Calculations on an O$_\text{C}$ center in Ti$_2$CN (R$\bar{3}$m) (dopant: O, 25%) with PBE yield a lattice parameter a of 3.034 Å, a lattice parameter c of 14.82 Å, a ⟨d$_{NN}$⟩ (dopant site, 6-fold coordination) of 2.201 Å and a relative variation of the volume per atom of -0.334 %.

Calculations on the (110) facet of half-Heusler lithium zinc nitride (6.9 Å thick film) with PBEsol yield an E$_{vac}$ − E$_{CBM}$ of 2.37 eV.

With PBEsol, we obtain for an Au$_\text{Zn}$ center (site 2 of 2) in Zn$_2$HfSnO$_6$ (zinc hafnium tin oxide) (R3) (dopant: Au, 12.5%) a lattice parameter a of 5.309 Å, a lattice parameter c of 14.19 Å, a ⟨d$_{NN}$⟩ (dopant site, 3-fold coordination) of 2.200 Å and a relative variation of the volume per atom of 1.439 %.

With PBEsol, we obtain for the (100) facet of GeSi$_5$ (Imm2) (H-passivated thin film, t = 7.8 Å) a γ (relative to bulk and molecular H$_2$) of 0.209 J/m2.

With PBE, we obtain for Ga$_2$B$_2$Sb$_3$P (Fmm2) an avg. distance from Sb to its 4 NNs of 2.494 Å.

Calculations on the (11$\bar{2}$0) facet of CaHfO$_2$F$_2$ (R3m) (3.7 Å thick film) with LDA yield a computed E$_g$ of 4.65 eV.

Calculations on the (010) facet of orthorhombic plumbous fluoride (7.7 Å thick film) with PBE yield a computed E$_g$ of 4.40 eV. Experimentally, bulk PbF2 (Fm-3m) has a band gap of 5.84 eV (298 K, reflectance).

Calculations on the (001) surface of HfTiSi4 (P2/c) (6.3 Å film) with PBE (remark: doubtful: it includes the strain energy of another functional's geometry) yield a surface energy γ of 2.07 J/m2.

Calculations on an Al$_\text{Sn}$ center (4-fold site) in SnSi$_2$CGe$_2$ (P3m1) (1 of 6 replaced) with PBE (remark: doubtful) yield a total spin magnetic moment of the cell of 0.360 Bohr magnetons and a largest local magnetic moment (spin contribution) of 0.022 Bohr magnetons.

With LDA, we obtain for a Tl$_\text{Sn}$ center (next to 4 Ge) in SnGeSi (P3m1) (1 of 8 replaced) (remark: doubtful: it includes the strain energy of another functional's geometry) an energy of substitution of 0.70 eV.

Calculations on a sheet of B3PN2 with WC (remark: doubtful: it includes the strain energy of another functional's geometry) yield a mixing energy relative to isostructural BN and BP sheets of 267.6 meV/atom.

Calculations on the (111) facet of alpha-elemental iron (4.0 Å thick film) with PBEsol (remark: doubtful) yield a density of electronic states g(E) within roughly 0.2 eV on either side of the Fermi level of 1.067 states/eV per atom and a spin polarization P close to the Fermi level of -24.65 %.

With PBEsol, we obtain for a (110)-oriented film of Y-Nb-Pd compound YNbPd (thickness ≈ 9 Å, Ni substituted for the outermost Pd) a computed E$_g$ of 0.00 eV.

With PBE, we obtain for the (11$\bar{2}$0) facet of ScTiCN (R3m) (6.2 Å thick film) a mean nearest-neighbour (NN) spacing of 2.007 Å, a slab thickness between the outermost nuclei of 4.708 Å and a shortest interatomic contact of 1.960 Å.

With PBEsol, we obtain for a neutral H$_\text{i}$ center in Si$_2$SnGe (Pmm2) (24-atom supercell, elemental reference states) a defect formation energy of 0.88 eV.

With PBE+D3(BJ), we obtain for a sheet of Al2SeS (P63mc) (2 layers) a computed E$_g$ of 1.69 eV.

With PBEsol, we obtain for half-Heusler TiCoAs (F-43m) a lattice parameter a of 5.542 Å.

With PBEsol, we obtain for Ga3AlAs4 (Pm) a formation energy from the elements of -0.33 eV per atom.

With HSE06@PBE, we obtain for the (100) facet of α-LiFeO2-type lithium indate (10.8 Å thick film) a computed direct gap E$_g$,dir of 3.549 eV.

Calculations on the (001) facet of ZnBi$_2$O$_6$ (zinc bismuth oxide) (P4$_2$/mnm) (14.9 Å thick film) with PBE yield an E$_{vac}$ − E$_F$ of 6.72 eV.

Calculations on the (0001) facet of hexagonal close-packed elemental thallium (11.1 Å thick film) with PBE yield a surface energy γ of 0.26 J/m2. Measurements on Tl (phase not stated) find a mean surface energy of 0.56 J/m² (553 K).

Calculations on Sr$_4$TeS$_3$ (Pm$\bar{3}$m) with PBEsol yield a B$_0$ of 47 GPa.

With PBE, we obtain for the (010) surface of Ti2NbN3 (Immm) (6.5 Å film) a mean nearest-neighbour (NN) spacing of 2.075 Å, a slab thickness between the outermost nuclei of 4.519 Å and a shortest interatomic contact of 1.990 Å.

With SCAN, we obtain for the (001) facet of CsSi (cesium monosilicide) (Cmcm) (7.8 Å thick film) an E$_{vac}$ − E$_{CBM}$ of 1.92 eV.

With HSE06@PBE, we obtain for a 2D sheet of WSSe (P$\bar{3}$m1) (5 layers thick) (remark: doubtful) an E$_{vac}$ − E$_{VBM}$ of 4.65 eV.

Calculations on an Al$_\text{Si}$ center (site 2 of 2) in GeSi$_2$N$_4$ (Cc) (1 of 8 replaced) with PBEsol yield a computed widest DOS gap near the Fermi level E$_F$ of 3.023 eV and a computed energy gap between occupied and unoccupied states of 0.000 eV.

Calculations on a neutral V$_\text{Pb}$ center in Y-Pb compound Y$_5$Pb$_3$ (P6$_3$/mcm) (32-atom supercell, Pb-rich conditions) with r2SCAN yield a defect formation energy of 3.59 eV.

With HSE06, we obtain for the (11-20) surface of gray As (R-3m) (17.1 Å film) a computed E$_g$ of 0.00 eV. Experiment gives bulk As (amorphous) a band gap of 1.18 eV (300 K).

With PET-MAD-S 1.6+D3(BJ) (machine-learned potential), we obtain for MoTiLi2O6 (R3) a single-crystal elastic constant C44 of 44.90 GPa.

Calculations on Al4AsP3O16 (I-4) with PBEsol yield a formation energy from the elements of -2.55 eV per atom.

With PET-OMat-S (machine-learned potential), we obtain for Al$_2$AsSb (Pmm2) a B$_0$ of 56 GPa.

Calculations on the (100) surface of SnGe (C2/m) (16.1 Å film) with r2SCAN+rVV10 yield a computed E$_g$ of 0.00 eV.